Simulation summary

When the AgCuAl2(11-20) surface (R3m) (5.8 Å film) is calculated with vdW-DF, the calculated band gap is 0.0 eV.

We ran HSE06@PBE on SnAsSe3 (R-3) and found that its calculated band gap is 0.6 eV.

We ran HSE06@PBE on the (100) surface of Ga2AlAs2Sb (Pmn21) (4.1 Å film) and found that its calculated band gap is 2.2 eV.

When the ordered In0.5Ga0.5N(010) surface (Cm) (8.4 Å film) is calculated with PBE0@PBE, the calculated band gap is 2.4 eV. Experimentally, In0.5Ga0.5N (alloy, wurtzite, P63mc) has a band gap of 1.75 eV (film, 295 K, optical absorption).

We ran r²SCAN+D3(BJ) on a (10-10) film of SiO2 (about 7 Å thick, with Se for the outermost O) and found that its calculated band gap is 1.9 eV.

We ran PBE0 on PdPtS2 (I4_122) (remark: doubtful) and found that its calculated band gap is 1.7 eV.

When an atomically thin sheet of BN (P-6m2) (3 layers) is calculated with PBE0@PBE, the calculated band gap is 6.4 eV. In experiments on BN (P-6m2), the optical gap is 5.83 eV (film, 1 layer, UV-vis absorption).

We ran PBE+D3(BJ) on a sheet of 3R-MoS2 (R3m) (4 layers) and found that its calculated band gap is 0.9 eV.